{"formula": "GeHg2Te4", "sg": "I-4", "case": "shear strain of +2.25% between the [001] and [100] directions", "measured": "unstrained GeHg2Te4 (I-4): band gap = 0.4 eV (polycrystal, Goldsmid-Sharp estimate from the measured Seebeck maximum)", "xc": "HSE06", "calculated smallest direct gap [eV]": 0.819, "energy relative to the unstrained cell [meV/atom]": 0.951, "shear stress [GPa]": 0.406}
{"formula": "As2Ba2CuNi", "sg": "P-6m2", "xc": "PBEsol", "energy of formation [eV/atom]": -0.75}
{"formula": "BaGaSiSrZn2", "sg": "P3m1", "xc": "PBEsol", "remark": "without LO-TO splitting", "top optical phonon [cm-1]": 266}
{"formula": "ZrRh2Li", "sg": "P4/mmm", "xc": "rev-vdW-DF2", "energy of formation [eV/atom]": -0.53}
{"formula": "AsCu2LaP", "sg": "I4mm", "xc": "MS1", "energy of formation [eV/atom]": -0.72}
{"formula": "CdS4W", "sg": "I41/a", "xc": "mBEEF", "energy of formation [eV/atom]": -0.47}
{"formula": "Cs3FO4Se", "sg": "P-43m", "xc": "PBEsol", "lowest optical phonon at the zone centre (negative if imaginary) [cm⁻¹]": 18.06, "mean electronic relative permittivity": 2.559, "long-wavelength refractive index (mean over directions)": 1.600, "birefringence (extraordinary less ordinary index)": 0.000}
{"formula": "ZrTiRh", "sg": "P4/nmm", "xc": "PBEsol", "energy of formation [eV/atom]": -0.57}
{"formula": "CaAl2S4", "sg": "I422", "xc": "HISS", "volume [Å³/atom]": 21.9}
{"formula": "GaInLi2Te4", "sg": "I-4", "case": "P = 8 GPa", "xc": "PBEsol", "volume [Å³/atom]": 25.5}
{"formula": "Ge3Pd3TaTi2", "sg": "Amm2", "xc": "PET-OMAD-S (machine-learned potential)", "lowest optical phonon at the zone centre (negative if imaginary) [cm⁻¹]": 87.19}
{"formula": "AuBrS", "sg": "P-1", "xc": "r²SCAN+D3(BJ)", "lattice constant a [Å]": 5.462, "lattice constant b [Å]": 5.470, "lattice constant c [Å]": 5.770, "density [g/cm³]": 6.798, "mean distance to the nearest neighbour [Å]": 2.306, "mean distance from Br to its nearest neighbour [Å]": 2.460}
{"formula": "TiNb3V2Bi2", "sg": "I4mm", "xc": "r2SCAN", "volume [Å³/atom]": 18.4}
{"formula": "Ta3AsP2", "sg": "P-6m2", "xc": "HSE06", "bulk modulus [GPa]": 211}
{"formula": "HfS2", "sg": "I4/m", "case": "on the lattice of TiS2", "xc": "r2SCAN", "mean distance to the nearest neighbour [Å]": 2.452, "mean distance from the Hf site to its 6 nearest neighbours [Å]": 2.473}
{"formula": "AgCu5", "sg": "P4/mmm", "xc": "PBEsol", "volume [Å³/atom]": 12.3}